ClGe4H4N, 2D sheet / SCAN (remark: doubtful) / E_vac − E_CBM: 3.2 eV
Al2As4BGa (space group No. 8), ε_[100] = +0.8%, uniaxial / GGA-PBEsol / calculated energy gap: 0.2 eV
ordered FeGa1.5Al1.5 (space group No. 10), biaxially strained by +1.5% in the (001) plane, cell otherwise fixed / GGA-PBE (remark: doubtful: the k-points may have missed a band edge, or a crossing of bands) / average electron effective mass: 1.11 m_0
CrSi2 (space group I4/mmm) / GGA-PBEsol / atomic volume: 12 Å³/atom [measured: CrSi2 (P6422): volume = 12.02 Å³/atom (diffraction)]